{"compound": "sodium magnesium phosphate", "space_group": "Pca2₁, #29", "method": "r2SCAN, of the electrons alone, at long wavelengths", "birefringence": 0.003, "refractive index": 1.497}
{"compound": "thallium indium diselenide", "space_group": "P2/m, #10", "method": "r2SCAN+rVV10", "energy of formation [eV/atom]": -0.63}
{"compound": "2H-lead(II) iodide", "method": "r2SCAN+rVV10", "remark": "without LO-TO splitting", "top optical phonon [cm-1]": 114, "experiment": "PbI2 (layered hexagonal, P-3m1): highest zone-centre phonon 94.1 cm⁻¹ (film, 300 K, Raman)"}
{"compound": "AlKCs₂Cl₆", "space_group": "Fm3̄m, #225", "method": "r2SCAN+rVV10", "energy of formation [eV/atom]": -2.21}
{"compound": "FeGaN2", "space_group": "I-42d", "method": "DFT-r2SCAN", "energy of formation [eV/atom]": -0.34}
{"compound": "La3P2I", "space_group": "Immm", "method": "r2SCAN+rVV10", "density [g/cm³]": 5.69, "cohesive energy [eV/atom]": 5.23, "states at Fermi level [per eV per atom]": 0.441}
{"compound": "1T-titanium(IV) sulfide", "method": "r2SCAN+rVV10", "calculated band gap [eV]": 0.13, "experiment": "band gap 0.3 eV (CdI2 type, single crystal)"}
{"compound": "LaCsSe₆", "space_group": "P4/nbm, #125", "method": "DFT-r2SCAN", "net moment [μB/atom]": 0.00}